Computed values

When Rh₃MnSc₂ (Cmmm) is calculated with MACE-MPA-0 (machine-learned potential), the B0 is 148 GPa.

We ran PET-OMat-S (machine-learned potential) on gadolinium at a substitutional site in Rh (substitution level 1/27) and found that its substitution energy E_sub is -0.20 eV.

When the (0 0 1) facet of GaMg₈ (I4/mmm) (8.8 Å thick film) is calculated with HSE06 hybrid DFT, the computed bandgap energy is 0.00 eV.

We ran vdW-DF2 on B₃P₂Sb (P3m1) and found that its computed maximum gap around the Fermi energy is 0.333 eV and its computed energy of the lowest unoccupied state relative to the highest occupied state is 0.333 eV.

When the (0 1 0) facet of CoRu₂Mn₃As₃ (Amm2) (11.0 Å thick film) is calculated with DFT (PBEsol), the surface energy per unit area is 1.90 J/m².

When substitutional gallium on the copper site in beta-CuCNS (P6₃mc) (substitution level 1/8) is calculated with DSH, the computed maximum gap around the Fermi energy is 4.179 eV and the computed energy of the lowest unoccupied state relative to the highest occupied state is 4.179 eV. Experimentally, undoped CuCNS (P63mc) has a band gap of 3.6 eV.

When a neutral Cu-on-Zr antisite (8-fold site) in Zr4RhCu3 (R-3m) (32-atom cell, from the pure elements) is calculated with PET-OMat-S (machine-learned potential), the defect formation energy is 0.79 eV.

We ran r2SCAN meta-GGA on Ti₄Pb₂O₉F₂ (C2/m) and found that its computed bandgap energy is 2.72 eV. In the lab, it shows an optical gap of 3.0 eV (at an unstated temperature, by diffuse reflectance spectroscopy).

We ran HSE12s on a neutral scandium self-interstitial in TaSc₈ (I4/mmm) (supercell of 27 atoms) and found that its mean density of states in a window of roughly ±0.4 eV centred on EF is 0.944 states/eV per atom.

We ran r2SCAN meta-GGA on the (0 0 1) facet of V₂Nb₂C₃ (C2/m) (14.9 Å thick film) and found that its work function φ is 3.77 eV.

When Zn₂AgPd₈ (C2/m) is calculated with r2SCAN+SOC, the mean density of states in a window of roughly ±0.4 eV centred on EF is 0.732 states/eV per atom.

When a neutral zinc monovacancy (12-fold site) in AlZn₂Au₂ (P2/c) (relative to the pure elements, supercell of 30 atoms) is calculated with r2SCAN+SOC (remark: doubtful: it includes the strain energy of another functional's geometry), the defect formation energy is 0.90 eV.

We ran HSE06 hybrid DFT on substitutional chlorine on the tellurium site (5-fold site) in Ge₂SbTe₄ (P-1) (substitution level 1/20) and found that its substitution energy E_sub is -1.07 eV.

We ran N12 on the (1 1 0) facet of AgPd₄ (Immm) (9.0 Å thick film) and found that its work function φ is 4.85 eV.

When ordered Hf₁.₅Ti₀.₅Pt₃ (Amm2) is calculated with MACE-MPA-0 (machine-learned potential), the largest normal-mode wavenumber at the simulation cell's Brillouin-zone center is 193.7 cm⁻¹ and the ΔH_mix relative to Hf₂Pt₃ (I4/mmm) and Ti₂Pt₃ (I4/mmm) is 4.708 meV per atom.

We ran PET-OMat-S (machine-learned potential) on Sn₃AlCu₁₂ (P-6m2) and found that its arithmetic mean of the Voigt and Reuss shear moduli is 42.25 GPa, its Hill-averaged Young's modulus is 112.3 GPa, its largest normal-mode wavenumber at the simulation cell's Brillouin-zone center is 254.5 cm⁻¹, its ΔH_mix relative to Cu₃Sn (P63/mmc) and Cu₃Al (P63/mmc) is 17.12 meV per atom, its Hill-averaged Poisson ratio is 0.329 and its isotropic aggregate VP is 4.407 km/s.

We ran HSE06 hybrid DFT on MgBe7C4 (P-43m) and found that its shear sound speed (polycrystalline) is 7.813 km/s and its ΘD (elastic) is 1311 K.

We ran rMS-RPBEl on substitutional copper on the ruthenium site in CoRuVSi₃ (R3m) (substitution level 1/4) and found that its mean density of states in a window of roughly ±0.4 eV centred on EF is 0.563 states/eV per atom.

We ran DFT (PBEsol) on the (100) surface of Cs2AuBr7 (I4/mmm) (4.0 Å film) and found that its valence band maximum below the vacuum level is 5.72 eV.

We ran HSE12s on a neutral palladium-on-tellurium antisite defect (3-fold site) in Pd₂Te₃ (R-3m) (supercell of 35 atoms) and found that its mean density of states in a window of roughly ±0.4 eV centred on EF is 0.450 states/eV per atom.

We ran rev-vdW-DF2 on H substituting for O in AgNCO (P21/m) (1 in 8) and found that its substitution energy E_sub is 1.46 eV.

We ran r2SCAN+rVV10+SOC on substitutional cadmium on the silver site in SnAg₃Y₃Se₈ (R-3m) (substitution level 1/6) (remark: doubtful: it includes the strain energy of another functional's geometry) and found that its substitution energy E_sub is -0.97 eV.

We ran MS1 on a neutral platinum monovacancy (next to 11 Pt and 1 Sb) in Pt₈Sb (I4/mmm) (in the antimony-rich limit, using a cell of 27 atoms) (remark: doubtful: it includes the strain energy of another functional's geometry) and found that its defect formation energy is 0.91 eV.

We ran SCAN+rVV10 on substitutional tellurium on the vanadium site in α-V₂Cu₃O₈ (substitution level 1/4) (remark: doubtful: it includes the strain energy of another functional's geometry) and found that its substitution energy E_sub is 6.56 eV.

We ran MACE-MPA-0 (machine-learned potential) on AgPt₂PdO₆ (Cmmm) and found that its volume is 12.1 Å³ per atom.

We ran r2SCAN+rVV10 on substitutional sulfur on the nitrogen site (6-fold site) in VBa₂N₃ (Cmcm) (substitution level 1/18) and found that its substitution energy E_sub is 0.64 eV.

We ran r2SCAN meta-GGA on Zr₂HfSc (Pnma) and found that its mean density of states in a window of roughly ±0.4 eV centred on EF is 0.922 states/eV per atom.

When Pb substituting for Mg in EuMg2H6 (P4/mmm) (1 in 8) is calculated with r2SCAN meta-GGA (remark: doubtful), the total magnetic moment per cell is 28 μB and the largest atomic spin magnetic moment is 6.763 μB.

When the (110) surface of La2Ti2O7 (C2/m) (11.6 Å film) is calculated with HISS, the computed direct gap Eg,dir is 6.150 eV. When bulk La2Ti2O7 (monoclinic perovskite, P21) is measured, the band gap is 3.8 eV.

We ran r2SCAN0 on substitutional zinc on the aluminum site in Al₂SiS (I-42d) (substitution level 1/32) and found that its computed energy of the lowest unoccupied state relative to the highest occupied state is 1.612 eV, its total magnetic moment per cell is 1 μB and its largest atomic spin magnetic moment is 0.114 μB.

We ran r2SCAN+D3(BJ) on substitutional tin on the antimony site in ordered InP₀.₇₅Sb₀.₂₅ (P1) (substitution level 1/4) (remark: doubtful: the moment doesn't fit the electron count, so bands are partly filled on this k-mesh) and found that its total magnetic moment per cell is 0.667 μB and its largest atomic spin magnetic moment is 0.106 μB.

When Au₄AgBa₂Sb₃ (P-4m2) is calculated with MACE-MPA-0 (machine-learned potential), the volume is 26.8 Å³ per atom.